{"compound": "Hg2CdMgSe4", "space_group": "I-42m, no. 121", "system": "+2% biaxial strain in the (110) plane", "method": "SevenNet-0 (machine-learned potential)", "average volume per atom [Å^3/atom]": 30}
{"compound": "Al2Rh3Mo", "space_group": "P4/mmm, no. 123", "system": "-0.75% uniaxial strain along [001]", "method": "MACE-MPA-0 (machine-learned potential)", "average volume per atom [Å^3/atom]": 14}
{"compound": "MoZrHf2N2", "space_group": "Amm2, no. 38", "method": "GGA-PBEsol", "average volume per atom [Å^3/atom]": 14}
{"compound": "Au4B", "space_group": "R-3m, no. 166", "system": "-1.6% biaxial strain in the (0001) plane", "method": "PET-OMat-S (machine-learned potential)", "average volume per atom [Å^3/atom]": 16}
{"compound": "ZrTaRu2", "space_group": "P4/mmm", "system": "+2.4% uniaxial strain along [100]", "method": "PET-OMat-S (machine-learned potential)", "average volume per atom [Å^3/atom]": 17}
{"compound": "Hg3BeSTe3", "space_group": "Amm2, no. 38", "method": "GGA-PBEsol", "average volume per atom [Å^3/atom]": 29}
{"compound": "Nb4Ti3N7", "space_group": "R-3m, no. 166", "system": "at 1.5 GPa", "method": "PET-OMat-S (machine-learned potential)", "average volume per atom [Å^3/atom]": 10}
{"compound": "C14H8ClNO2", "space_group": "P2_12_12_1, no. 19", "experimental value": "volume 10.99 Å³/atom (294 K, diffraction)", "method": "rVV10", "average volume per atom [Å^3/atom]": 10}
{"compound": "MgCu2PbSe4", "space_group": "I-4", "method": "PET-OMAD-S (machine-learned potential)", "average volume per atom [Å^3/atom]": 24}
{"compound": "VNaAgF6", "space_group": "F-43m, no. 216", "method": "DFT-LDA", "average volume per atom [Å^3/atom]": 16}
{"compound": "GaSr2SiAs", "space_group": "P2_1/m, no. 11", "method": "r²SCAN", "average volume per atom [Å^3/atom]": 29}
{"compound": "VTiS4", "space_group": "P-3m1, no. 164", "method": "DFT-LDA", "remark": "doubtful", "average volume per atom [Å^3/atom]": 16}
{"compound": "Ag5Si", "space_group": "Amm2, no. 38", "method": "GGA-PBEsol", "average volume per atom [Å^3/atom]": 16}
{"compound": "CrMn2Cu", "space_group": "Fm-3m", "method": "GGA-PBEsol", "remark": "doubtful", "average volume per atom [Å^3/atom]": 11}
{"compound": "dry ice (carbon dioxide)", "experimental value": "volume 14.82 Å³/atom (150 K, diffraction)", "method": "r2SCAN+D3(BJ)", "remark": "doubtful: two programs disagree under rVV10", "average volume per atom [Å^3/atom]": 14}
{"compound": "CrRbF3", "space_group": "C2/m, no. 12", "method": "r²SCAN", "average volume per atom [Å^3/atom]": 18}